CaBO2(OH) (P21/c): theory against experiment

Volume
- calculated, DFT (PBE): 10.95 Å³/atom
- calculated, MACE-MPA-0 (machine-learned potential): 11.01 Å³/atom
- calculated, the RPA on the volume (on r2SCAN's orbitals): 10.67 Å³/atom
- calculated, r2SCAN meta-GGA: 10.58 Å³/atom
- experiment: 10.61 Å³/atom (diffraction)